Simulation summary

Within SevenNet-l3i5 (machine-learned potential), PbCaZrRuO6 (No. 216) (remark: without LO-TO splitting) is found to have a maximum zone-center phonon frequency (no LO-TO splitting) of 842 cm-1. Within PET-OMAD-S (machine-learned potential), SnTiN2 (No. 166) is found to have a formation energy per atom of -0.61 eV per atom. CdCoS2 (No. 160) was studied in DFT (PBEsol), where its magnetization M equals 0.46 Bohr magnetons per atom. Within revPBE, linnaeite (Co3S4) (+1.5% strain applied along the [001] axis) is found to have a D(E) averaged from about 0.4 eV below to about 0.4 eV above EF of 0.613 states/eV per atom. MgAgAs-type ScAuSn was studied in DFT (r2SCAN), where its calculated direct gap Eg,dir equals 1.425 eV. ordered Ca0.75Sr0.25 (No. 194) (constrained to the Ba3Sr lattice) was studied in PBE+D3 (remark: doubtful), where its D(E) averaged from about 0.2 eV below to about 0.2 eV above EF equals 1.137 states/eV per atom. Within DFT (PBE), Li6Fe2Zn5 (No. 217) is found to have a highest spin magnetic moment among all atomic sites of 2.350 Bohr magnetons. Within rev-vdW-DF2, MnNbSe4 (No. 187) is found to have a magnetization M of 0.38 Bohr magnetons per atom. TaWAs2 (No. 25) (-0.5% strain applied along the [001] axis) was studied in DFT-LDA, where its D(E) averaged from about 0.2 eV below to about 0.2 eV above EF equals 0.394 states/eV per atom and its mean Fermi speed equals 4.669 10⁵ m/s. A 2D slab of InCl3 (constrained to the InBr3 lattice) was studied in DFT (PBE), where its electron effective mass equals 0.77 m_0. ordered AlP0.75As0.25 (No. 160) (+0.5% strain applied along the [11-20] axis) was studied in DFT (PBEsol) (remark: doubtful), where its electron effective mass equals 0.33 m_0. W3ZrSi5 (No. 8) was studied in LDA (VWN), where its D(E) averaged from about 0.2 eV below to about 0.2 eV above EF equals 0.401 states/eV per atom. Within DFT (PBEsol), SrGa2 (No. 191) is found to have a D(E) averaged from about 0.2 eV below to about 0.2 eV above EF of 0.447 states/eV per atom and a mean Fermi speed of 5.551 10⁵ m/s. AgGaSeTe (No. 156) (-1.6% strain applied along the [0001] axis) was studied in PBE+D3, where its calculated E_gap equals 0.00 eV. TaNb2BiO10 (No. 81) was studied in DFT (PBEsol), where its V/N equals 13.9 Å^3/atom. Within rev-vdW-DF2, Sn2SbAuTe5 (No. 156) (constrained to the Ge2SbAuTe5 lattice) is found to have a D(E) averaged from about 0.2 eV below to about 0.2 eV above EF of 0.550 states/eV per atom. Within GW (G0W0 from PBE), Ti2N2O (Cmc21) is found to have a calculated E_gap of 3.42 eV. Within DFT (PBE), HfTiC (No. 160) ((0001)-plane biaxial strain: +1%, cell clamped out of plane) is found to have a D(E) averaged from about 0.2 eV below to about 0.2 eV above EF of 0.625 states/eV per atom, a mean Fermi speed of 3.129 10⁵ m/s, a strain energy of 3.353 meV per atom and a half-trace of the in-plane stress tensor (compression negative) of 3.636 GPa. cubic perovskite CaHfO3 was studied in DFT (PBE) (remark: without LO-TO splitting), where its maximum zone-center phonon frequency (no LO-TO splitting) equals 611 cm-1. As (Pm-3m) was studied in DFT-LDA, where its V/N equals 19.9 Å^3/atom. Experiment gives As (R-3m) a volume of 21.33 Å³/atom (78 K, diffraction). Within vdW-DF-cx, a 2D slab of PbFI (in-plane strain: -0.75%, biaxial) is found to have a strain energy of 0.603 meV per atom and an average in-plane stress σ2D (+ tensile, − compressive) of -0.444 N/m. ordered MgSe0.75Te0.25 (No. 8) was studied in DFT (PBEsol), where its unit-cell parameter a equals 14.21 Å, its unit-cell edge length b equals 4.289 Å, its unit-cell parameter c equals 7.416 Å, its density equals 3.448 g/cc, its avg. NN distance rNN equals 2.592 Å and its conventional unit-cell parameter β equals 100.2 degrees. Ba2FeNbO6 (No. 123) (spin-restricted) was studied in DFT-LDA (remark: doubtful: it includes the strain energy of another functional's geometry), where its energy relative to the ferromagnetically initialized state equals 352.3 meV per Fe atom. VSnS4 (No. 74) was studied in DFT (PBE), where its V/N equals 22.1 Å^3/atom. Within TPSS, WMo5C6 (Amm2) (-1% uniaxial strain along [001]) is found to have a V/N of 10.4 Å^3/atom. TaTi3O8 (Cmmm) was studied in DFT (PBE), where its formation energy per atom equals -2.98 eV per atom. Within DFT (PBEsol), WVS2Se2 (P-6m2) (remark: doubtful: it includes the strain energy of another functional's geometry) is found to have a formation energy per atom of -0.76 eV per atom. Within DFT (PBEsol), ordered WGe0.5Si1.5 (No. 109) (remark: doubtful: it includes the strain energy of another functional's geometry) is found to have a formation energy per atom of -0.31 eV per atom. KCo2Zn6In3 (No. 191) was studied in DFT (PBE), where its V/N equals 21.5 Å^3/atom. RuCo (No. 65) was studied in SevenNet-l3i5 (machine-learned potential) (remark: doubtful: it relaxed to a cell whose proportions differ from the given one's by over 8%), where its V/N equals 12.5 Å^3/atom. ordered Ge0.2Si0.8C (No. 160) (constrained to the SnSi4C5 lattice) was studied in DFT (PBE), where its avg. NN distance rNN equals 1.950 Å and its ⟨d⟩ from the Ge site to its 4 NNs equals 2.002 Å. TaNbSe5 (No. 107) was studied in DFT (PBEsol), where its unit-cell parameter a equals 6.762 Å, its unit-cell parameter c equals 11.90 Å, its density equals 4.082 g/cc and its avg. NN distance rNN equals 2.426 Å.